Task: estimate the GGA-PBE result for tetragonal Si3C (space group P-4m2, No. 115).
Answer: density of states within about 0.4 eV of the Fermi level 0.128 states/eV per atom

Q: What does PET-MAD-S 1.6 (machine-learned potential) give for a hafnium atom occupying a titanium lattice site in tetragonal Ti-W-Co compound TiWCo6 (space group P4/mmm, No. 123) (substitution level 1/4)?
A: The substitution energy is 0.35 eV.

Q: What does r²SCAN give for Ga substituting for Ge (site 1 of 2) in Pd2Ge (space group P31m) (1 in 9) (remark: doubtful: it includes the strain energy of another functional's geometry)?
A: The substitution energy is -0.37 eV.

Q: What does r²SCAN give for the (110) surface of Mo (molybdenum) (15.5 Å thick)?
A: The calculated band gap is 0.00 eV.
When bulk Mo (Im-3m) is measured, the band gap is 0 eV (a metal, no gap).